Simulation summary

Q: What does r²SCAN give for Sc2InP3 (P-6m2)?
A: The ΔH_f is -1.0 eV/atom.

Q: What does GGA-PBEsol give for Al4CuRu (#97) (remark: doubtful: it includes the strain energy of another functional's geometry)?
A: The ΔH_f is -0.3 eV/atom.

Q: What does GGA-PBEsol give for Mo2Ni (#139)?
A: The ΔH_f is 0.2 eV/atom.

Q: What does GGA-PBEsol give for MgZnHF3 (Cmcm)?
A: The ΔH_f is -2.2 eV/atom.

Q: What does GGA-PBEsol give for Al7GaNi4 (#160)?
A: The ΔH_f is -0.4 eV/atom.

Q: What does r²SCAN give for Sn2Ge2Se3Te (#123)?
A: The ΔH_f is -0.2 eV/atom.

Q: What does GGA-PBE give for a sheet of TiHfS6 (remark: doubtful: it includes the strain energy of another functional's geometry)?
A: The ΔH_f is -1.1 eV/atom.

Q: What does r²SCAN+rVV10 give for delafossite copper aluminum oxide (#166)?
A: The ΔH_f is -2.4 eV/atom.

Q: What does PW91 give for Hf5ZrC6 (#12)?
A: The ΔH_f is -1.0 eV/atom.

Q: What does PET-MAD-S 1.6 (machine-learned potential) give for VZrSiGe (#25)?
A: The ΔH_f is -0.4 eV/atom.

Q: What does LAK give for Pd5Ru2Ge2Si2 (#156) (remark: doubtful: it includes the strain energy of another functional's geometry)?
A: The ΔH_f is -0.2 eV/atom.

Q: What does WC give for indium suboxide (In2O) (#224)?
A: The ΔH_f is -0.4 eV/atom.

Task: estimate the SCAN result for ScB7P8 (#25) (remark: doubtful: it includes the strain energy of another functional's geometry).
Answer: ΔH_f 0.1 eV/atom

Q: What does GGA-PBE give for Ni7Sc4Si2 (#55)?
A: The ΔH_f is -0.6 eV/atom.

Task: estimate the RPBE result for K2PtF6 (P-3m1) (remark: doubtful: it includes the strain energy of another functional's geometry).
Answer: ΔH_f -2.1 eV/atom
When it is measured, the formation enthalpy is -2055 kJ/mol (at 298 K, by solution calorimetry).

Task: estimate the GGA-PBEsol result for AuCoMn2Ge2 (#187) (remark: not the ground state).
Answer: ΔH_f 0.1 eV/atom

Task: estimate the PET-OMat-S (machine-learned potential) result for cadmium chloride (CdCl2) (#136).
Answer: ΔH_f -1.2 eV/atom
When CdCl2 (R-3m) is measured, the formation enthalpy is -391 kJ/mol (298 K, thermochemical tables).

Q: What does GGA-PBE give for Co16Nb6Si7 (#225)?
A: The ΔH_f is -0.5 eV/atom.

Q: What does PET-OMAD-S (machine-learned potential) give for Hf2S2SeTe (#156) (remark: doubtful: it includes the strain energy of another functional's geometry)?
A: The ΔH_f is -1.2 eV/atom.

Task: estimate the GGA-PBE result for diindium pentatelluride (In2Te5) (#87).
Answer: ΔH_f -0.3 eV/atom
In experiments on In2Te5 (phase not stated), the formation enthalpy is -175.3 kJ/mol, or -0.2596 eV/atom (298.15 K).

Task: estimate the rSCAN result for VTi2HfSe8 (#3) (remark: doubtful: it includes the strain energy of another functional's geometry).
Answer: ΔH_f -1.0 eV/atom

Task: estimate the PET-OMat-S (machine-learned potential) result for Al2In4N3Sb3 (#8).
Answer: ΔH_f -0.2 eV/atom

Q: What does GGA-PBEsol give for PbGeO4 (#109) (remark: doubtful: it includes the strain energy of another functional's geometry)?
A: The ΔH_f is -1.2 eV/atom.

Q: What does r²SCAN give for InAu3O2 (Pmma)?
A: The ΔH_f is -0.1 eV/atom.